Computed values

| formula | symmetry | system | functional | remark | result | experiment |
|---|---|---|---|---|---|---|
| Al3ScC3 | P63/mmc, No. 194 | -1% [0001] uniaxial strain | r²SCAN | - | volume 11.5 Å³/atom | unstrained Al3ScC3 (P63/mmc): volume 11.68 Å³/atom (diffraction) |
| Mo6SnS8 | R-3 | - | MS2 | doubtful | density of states within about 0.4 eV of the Fermi level 0.461 states/eV per atom | - |
| NbTiSi2 | Immm, No. 71 | -1.2% [010] uniaxial strain | GGA-PBEsol | - | lattice constant a 3.544 Å; lattice constant b 4.425 Å; lattice constant c 7.531 Å; density 5.539 g/cm³; mean distance to the nearest neighbour 2.574 Å; shortest distance from Nb to its first shell of neighbours 2.608 Å | - |
| Sn2HfSiO8 | C2/m, No. 12 | - | SevenNet-0+D3(BJ) (machine-learned potential) | without LO-TO splitting | highest zone-center phonon frequency 776 cm-1 | - |
| Mg4SiGe | R-3m, No. 166 | ε_biax = +1.6% in the (0001) plane, all other strains zero | GLLB-SC | - | calculated band gap 0.55 eV | - |
| AlInZnO4 | Imma, No. 74 | - | GGA-PBEsol | - | static dielectric constant 11.3 | - |
| OsTiTe | F-43m, No. 216 | - | GGA-PBE | - | mean electron effective mass 0.14 m_e | - |
| Ni2SiO4 spinel | - | - | GGA-PBEsol | doubtful | hole mass (harmonic mean over directions) 1.462 m_e | - |
| ZrHfO4 | Cmmm | - | GGA-PBE | - | formation energy -3.48 eV/atom | - |
| GaPdLiCl6 | P-31c, No. 163 | - | GGA-PBEsol | - | formation energy -0.97 eV/atom | - |
| TiHfSr2O6 | P4/mmm, No. 123 | ε_biax = +3% in the (001) plane | MACE-MPA-0 (machine-learned potential) | - | volume 13.8 Å³/atom | - |
| MoW2Ta | P2/m, No. 10 | - | GGA-PBE | - | volume 16.4 Å³/atom | - |
| zinc-blende ZnO | - | - | GGA-PBE | - | formation energy -1.41 eV/atom | ZnO (wurtzite, P63mc): formation enthalpy -350 kJ/mol (300 K) |
| Li2ClBr | R-3m, No. 166 | +0.75% [1-100]/[0001] shear strain | DFT-LDA | - | energy relative to the unstrained cell 0.075 meV/atom; shear stress 0.185 GPa | - |
| Tl6SeO6 | R-3, No. 148 | - | GGA-PBE | - | mean electron effective mass 0.76 m_e | - |
| Pb2TiSnO6 | I4mm | +0.8% biaxial strain in the (001) plane | r²SCAN | - | mean electron effective mass 0.33 m_e | - |
| ZnMgO2 | Cm, No. 8 | - | GGA-PBE | - | lattice constant a 11.87 Å; lattice constant b 3.303 Å; lattice constant c 5.677 Å; density 4.117 g/cm³; mean distance to the nearest neighbour 1.988 Å | - |
| Al3SbAs2 | P3m1, No. 156 | +2.25% [11-20]/[1-100] shear strain | GGA-PBE | without LO-TO splitting | highest zone-center phonon frequency 358 cm-1 | - |
| Li4Mg2PbSn | R-3m | +1.5% uniaxial strain along [0001] | r²SCAN | - | density of states within about 0.2 eV of the Fermi level 0.206 states/eV per atom; energy relative to the unstrained cell 1.240 meV/atom; uniaxial stress, positive in tension 1.412 GPa | - |
| Bi2LiNaF12 | R-3m, No. 166 | - | PBE0@PBE | - | calculated band gap 5.45 eV | - |
| CuRh | Pmma, No. 51 | +1.2% [010] uniaxial strain | GGA-PBE | - | longest distance from Cu to its first shell of neighbours 2.718 Å | - |
| AlGaSc2O6 | Cm, No. 8 | -0.5% [100] uniaxial strain | MACE-MPA-0 (machine-learned potential) | - | energy relative to the unstrained cell 0.112 meV/atom; uniaxial stress, positive in tension -0.655 GPa | - |
| Hf3Zr4In | Pmm2 | - | MACE-MPA-0 (machine-learned potential) | - | lowest optical phonon at the zone centre (negative if imaginary) 46.67 cm⁻¹ | - |
| Zr2PbBaO6 | Pmm2, No. 25 | ε_biax = -1.5% in the (100) plane | GGA-PBEsol | - | longest distance from O to its first shell of neighbours 2.142 Å; strain normal to the (100) plane 0.941 % | - |
| MoSeTe | - | atomically thin sheet | GGA-PBEsol | - | lattice constant a 3.312 Å; lattice constant b 6.067 Å; mean distance to the nearest neighbour 2.591 Å; height between the outermost atoms 3.918 Å; shortest distance from Mo to its first shell of neighbours 2.494 Å; longest distance from Mo to its first shell of neighbours 2.811 Å | - |
| MgZn6O7 | C2/m | - | MACE-MPA-0 (machine-learned potential) | without LO-TO splitting | highest zone-center phonon frequency 514 cm-1 | - |
| Zn3HgS4 | P3m1, No. 156 | - | GGA-PBE | - | density 5.009 g/cm³; mean distance to the nearest neighbour 2.382 Å; lattice constant a 3.928 Å; lattice constant c 13.03 Å; mean distance from the S site to its 4 nearest neighbours 2.422 Å | - |
| NbZrGe2Si2 | C2, No. 5 | - | optB88-vdW | - | formation energy -0.35 eV/atom | - |
| AgTe3 | Im-3m | +0.75% uniaxial strain along [111] | GGA-PBE | - | lattice constant a 6.150 Å; density 7.007 g/cm³; mean distance to the nearest neighbour 3.075 Å; shortest distance from Ag to its first shell of neighbours 3.075 Å; longest distance from Ag to its first shell of neighbours 3.075 Å; mean transverse strain -0.281 % | - |
| NiPd2PtGe4 | Pm, No. 6 | ε_biax = -2.25% in the (001) plane, all other strains zero | PET-OMat-S (machine-learned potential) | - | energy relative to the unstrained cell 15.61 meV/atom; mean in-plane stress, positive in tension -7.287 GPa | - |
| Sn2GeSiO8 | P2/m, No. 10 | ε_biax = -3% in the (001) plane | HSE | - | calculated band gap 3.79 eV | - |
| Ag2SeBr6 | Fm-3m | - | PET-MAD-S 1.6 (machine-learned potential) | without LO-TO splitting | highest zone-center phonon frequency 236 cm-1 | - |